First-principles data

Ga4O10SiSn [Amm2], Vac(O)^{0} (site 4 of 6), 48-atom supercell, referenced to the pure elements / SevenNet-l3i5 (machine-learned potential) / energy of formation: 4.5 eV
F6K2Pt [P-3m1] / PBE / volume per atom: 16 Å³/atom; vs experiment: volume = 14.81 Å³/atom (diffraction)
PtSe3TeZr [Cm] / PBE+D3(BJ) / ΔHf: -0.7 eV per atom
diamond-cubic Ge [Fd-3m] / r2SCAN / volume per atom: 23 Å³/atom; vs experiment: volume = 22.64 Å³/atom (298 K, diffraction)
Mn2BiSbSe4I2 [Cm] / PBE (remark: doubtful: it includes the strain energy of another functional's geometry) / alloy formation enthalpy from the C2/m parent compounds MnSbSe2I and MnBiSe2I: 0.314 meV/atom
N5Ti3Zr2 [R-3m] / PBEsol / a-axis length: 3.077 Å / lattice constant c: 37.68 Å
BiNa2NbO6 [R3], Vac(O)^{0} (site 1 of 2), 30-atom supercell / PBEsol / mean radial displacement of the defect's first coordination shell (positive outward): -0.046 Å / max. displacement of host atoms: 0.985 Å
GeSi2Sn [P-4m2], Mg(Sn), 12.5% Mg-doped, under +2% (001) epitaxial strain / AM05 (remark: doubtful: the moment doesn't fit the electron count, so bands are partly filled on this k-mesh) / total spin moment per cell: 0.863 Bohr magnetons / largest local magnetic moment (spin contribution): 0.043 Bohr magnetons
Ag3Ga2Li3 [P-6m2], Cd(Ag), substitution level 1/9 / MACE-MPA-0 (machine-learned potential) / substitution energy E_sub: 0.0 eV
Cd2ClI3 [R-3m], free-standing 2D crystal, 1-layer slab / PBEsol+D3 / electron affinity χ: 3.9 eV
LaO8Ta2Y [P2], Vac(O)^{0} (site 2 of 4), 24-atom supercell, referenced to the pure elements / PBE / energy of formation: 6.5 eV
Ga2SeS, neutral Ga vacancy (next to 1 Ga and 3 Se) in a sheet, 36-atom cell / LDA (remark: doubtful) / total spin moment per cell: 0.480 Bohr magnetons / largest local magnetic moment (spin contribution): 0.041 Bohr magnetons